DFT results

crystal; space group; case; functional; remark; result; experimental value
Ag2PbSbI; P3m1; -; DFT (LDA); -; formation energy per atom -0.1 eV per atom; -
stishovite (SiO2); P42/mnm; at 4 GPa; BKS (force field); -; mean atomic volume 8 Å3/atom; SiO2 (P42/mnm) at ambient pressure: volume 7.76 Å³/atom (diffraction)
Sr2ZrSnO6; C2/m; +1.5% biaxial strain in the (001) plane; DFT-PBE; doubtful; direction-averaged hole mass mh (harmonic mean) 2.181 m_0; -
NiMnP2S6; No. 5; -; PBE0; -; magnetic moment per atom 0.3 Bohr magnetons per atom; -
B2NSb; R3m; -; DFT-PBEsol; -; "ρ 5.512 g/cm³; average nearest-neighbour interatomic distance 1.774 angstrom; a 3.194 angstrom; c lattice constant 16.10 angstrom; average distance from the Sb site to its 4 nearest neighbors 2.183 angstrom"; -
NiPtFe; No. 156; (0001) biaxial strain, ε = +1%; DFT-PBEsol; -; mean atomic volume 13 Å3/atom; -
InSc2YN4; No. 10; -; DFT-PBE; -; direction-averaged hole mass mh (harmonic mean) 0.424 m_0; -
HgGeSb2Te5; P3m1; -; DFT (LDA); -; mean atomic volume 29 Å3/atom; -
Nb2CaBaO6; No. 123; under 10 GPa; CHGNet 0.3.0 (machine-learned potential); -; mean atomic volume 13 Å3/atom; -
Pt2Mo-type VNi2; Immm; -1.5% biaxial strain in the (100) plane; DFT (LDA); doubtful: the average over energy may be far from the value at the Fermi level itself, and can even change the other way; electronic DOS in a window of about ±0.2 eV centered on the Fermi energy 0.888 states/eV per atom; -
TiZrBa2O6; No. 38; uniaxial strain ε = -1% along [100]; rigid-ion Morse (force field); doubtful; mean atomic volume 14 Å3/atom; -
MoWCr2N4; No. 156; (0001) biaxial strain, ε = -3%; DFT-PBE; -; "electronic DOS in a window of about ±0.2 eV centered on the Fermi energy 0.522 states/eV per atom; ΔE vs. the undeformed cell 39.95 meV atom⁻¹; mean in-plane normal stress in the tension-positive convention -24.25 GPa"; -
ScSi2NbO8; No. 119; (001) biaxial strain, ε = +1.2%; DFT-PBE; -; relative change in the (001) interplanar spacing -0.727 %; -
Ba2SbNbS6; No. 164; -; PET-MAD-S 1.6 (machine-learned potential); -; "stiffness matrix element C11 66.25 GPa; stiffness matrix element C12 24.49 GPa; stiffness matrix element C13 6.92 GPa; stiffness matrix element C33 49.83 GPa; stiffness matrix element C44 -7.74 GPa"; -
CuAu-ordered In0.5Ga0.5P; No. 115; +1.5% uniaxial deformation along [110], cell otherwise fixed; GFN1-xTB (tight binding); -; "ΔE vs. the undeformed cell 1.680 meV atom⁻¹; σ_uniaxial (tensile > 0) 1.497 GPa"; -
HgBa; No. 221; (001) biaxial strain, ε = -1%; DFT-PBE; -; "ρ 7.611 g/cm³; average nearest-neighbour interatomic distance 3.632 angstrom; distance from mercury to the closest atom in its first coordination shell 3.632 angstrom; longest Hg bond length in the first coordination shell 3.632 angstrom; relative change in the (001) interplanar spacing 0.721 %"; -
MoHfN2F2; No. 115; -; TPSS; -; highest spin magnetic moment among all atomic sites 1.764 Bohr magnetons; -
ordered MoS1.5Se0.5; No. 156; -; DFT (LDA); doubtful: it includes the strain energy of another functional's geometry; formation energy per atom -1.0 eV per atom; -
HgGeI4; -; sheet; DFT-PBEsol; -; ionization potential 5.8 eV; -
ordered Cd0.5Hg0.5S; No. 115; -; Stillinger-Weber (force field); -; mean atomic volume 25 Å3/atom; -
NbTaLi2O6; No. 25; -; DFT-PBEsol; -; "ρ 5.163 g/cm³; average nearest-neighbour interatomic distance 1.934 angstrom; a 3.913 angstrom; unit cell dimension b 7.826 angstrom; c lattice constant 4.029 angstrom; average distance from the Li site to its 12 nearest neighbors 2.686 angstrom"; -
BaMgSn2O6; P4/mmm; -; rVV10; doubtful: it includes the strain energy of another functional's geometry; formation energy per atom -2.0 eV per atom; -
VTaO5; No. 12; (001) biaxial strain, ε = -1%; DFT-PBE; -; mean atomic volume 16 Å3/atom; unstrained VTaO5 (Pnma): volume 16.19 Å³/atom (diffraction)
Ni2CuO4; No. 227; (001) biaxial strain, ε = +0.8%; DFT-PBEsol; doubtful; relative change in the (001) interplanar spacing -1.211 %; -
CuCrO2; C2/m; +1% biaxial strain in the (001) plane, other dimensions held; DFT-PBEsol; -; calculated band gap 1.2 eV; unstrained CuCrO2 (R-3m): band gap 3.2 eV
Ti2CaBaO6; No. 44; under biaxial strain of +2% in the (100) plane, other dimensions fixed; DFT-PBEsol; -; "direction-averaged hole mass mh (harmonic mean) 1.359 m_0; ΔE vs. the undeformed cell 8.573 meV atom⁻¹; mean in-plane normal stress in the tension-positive convention 5.657 GPa"; -
PbSi7C8; P3m1; at 5 GPa; DFT-PBEsol; -; dilatation ΔV/V -2.355 %; -
CSi3; No. 156; (0001) biaxial strain, ε = +2.4%; DFT-PBE; -; "electronic DOS in a window of about ±0.2 eV centered on the Fermi energy 0.110 states/eV per atom; mean in-plane normal stress in the tension-positive convention 5.294 GPa"; -
ReCsN2F2; No. 15; uniaxial strain ε = +1% along [100]; DFT-PBEsol; -; mean atomic volume 19 Å3/atom; -
LuGa2AlS6; R3; -; DFT-PBEsol; -; mean atomic volume 19 Å3/atom; -
Ge3C; No. 160; under 4 GPa; GFN1-xTB (tight binding); -; electronic DOS g(EF) 0.114 states/eV per atom; -
ZrGeTe; No. 129; -; DFT-PBE; -; "stiffness matrix element C44 46.75 GPa; Poisson's ratio from the Hill-averaged bulk and shear moduli 0.185; isotropic aggregate VP 3.370 km/s; polycrystalline transverse sound velocity 2.095 km/s; Debye temperature derived from elastic moduli 242.3 K"; -